1. AlSbO4 [I4_1md]: hybrid DFT (HSE06) formation energy from the elements -2.15 eV atom⁻¹
2. Zr6CO2 [P-31m]: DFT (r2SCAN) formation energy from the elements -1.52 eV atom⁻¹
3. V3B2O6 [Pnnm]: hybrid DFT (HSE06) cell volume per atom 9.9 A^3/atom
4. Gd5Ba2Te7 [I4/mmm]: DFT (r2SCAN) net magnetic moment μ 0.00 μ_B/atom
5. MoCuS3 [Pmc2_1]: DFT (r2SCAN) formation energy from the elements -0.55 eV atom⁻¹
6. Ni4AlCrTi9O25 [P21]: r²SCAN+U modulus of rigidity 76 GPa, Young's modulus E 201 GPa
7. B3 AlP (110) surface: the study of adsorption in HSE06+D4 (starting from r²SCAN's structures) (remark: at this coverage) H adsorption energy (HSE06+D4) 0.54 eV
8. Al4SiC4 [P6_3mc]: hybrid DFT (HSE06) cell volume per atom 11.2 A^3/atom [lab value: volume = 11.20 Å³/atom (298 K, diffraction)]
9. Pd2Te3 [R-3]: DFT (r2SCAN) bulk modulus 58 GPa
10. TiCa3O5 [P4/mmm]: DFT (r2SCAN) modulus of rigidity 83 GPa, Young's modulus E 209 GPa
11. Mn8ZnCa7Te8O48 [P312]: r²SCAN+U (remark: the magnetic order is undecided) maximum atomic magnetic moment μ_max 2.61 Bohr magnetons, magnetisation μ0M 0.00 T, lowest energy among non-FM spin configurations, referenced to FM -1 meV per magnetic atom
12. CuLa6Cs5Se12 [P321]: r²SCAN+rVV10 cell volume per atom 35.4 A^3/atom